First-principles data

formula, symmetry, case, method, remark, volume [Å³ per atom], lab value
orthorhombic Cu3AsTe4, Pmn2_1, (001) in-plane biaxial strain of +0.75%, DFT-r2SCAN, -, 27, -
tetragonal Ga5H9, I4mm, 2 GPa, DFT (LDA), -, 13, -
rhombohedral Rb2ZrI3Br3, R-3m, 2 GPa, PET-OMAD-S (machine-learned potential), -, 34, -
trigonal HfTa3Si2C6, P3m1, -, PET-OMAD-S (machine-learned potential), -, 13, -
cubic silicon tetrachloride (SiCl4), I-43m, -, rVV10, -, 32, -
hexagonal tungsten mononitride (WN), P6_3/mmc, -, AM05, -, 10, WN (P-6m2): volume = 10.23 Å³/atom (diffraction)
monoclinic C5H8NO3PSe, P2_1/c, -, MACE-MPA-0+D3(BJ) (machine-learned potential), -, 12, -
tetragonal Ir2NiCuAl2, P4mm, -3.6% [110] uniaxial strain, DFT-r2SCAN, -, 13, -
orthorhombic ordered In0.6Ga0.4P0.4As0.6, Imm2, -, PET-OMat-S (machine-learned potential), -, 26, -
tetragonal Rb2IrBr5, P4/mmm, -, DFT-r2SCAN, -, 35, -
monoclinic Ga6AlN2As5, Cm, -, DFT-r2SCAN, -, 19, -
SrCaHf2O6, Pmn21, -, DFT-r2SCAN, doubtful, 13, -
tetragonal PbSnS2, P4/mmm, -, BEEF-vdW, -, 27, -
tetragonal CrMn8, I4/mmm, -, GAM, "doubtful: a missing or small moment may come from starting with too little spin, or none", 11, -
rhombohedral Si7Ge2Sn5, R3m, 4 GPa, MACE-MPA-0 (machine-learned potential), -, 25, -
Cs3WO8, I-42m, -, revTPSS, -, 19, -